Computed values

* substitutional nitrogen impurity (N_O) in an amorphous oxide of In and Zn in the atomic ratio 5:1, charge +1, as N bonded to an O, with O bonded to In at 2.15 Å, In at 2.32 Å, and N bonded to In at 2.13 Å, In at 2.13 Å, In at 2.21 Å: r²SCAN (remark: a learned potential made the glass) O-N bond length 1.477 angstrom, highest defect-mode frequency in the harmonic, fixed-host approximation 849 cm-1, Bader charge on that O atom -0.87 e, Bader charge on that N atom -0.87 e
* CaCdSn (#189): r²SCAN cell parameter a 7.661 angstrom, lattice constant c 4.690 angstrom; vs experiment: a = 7.632, c = 4.7 Å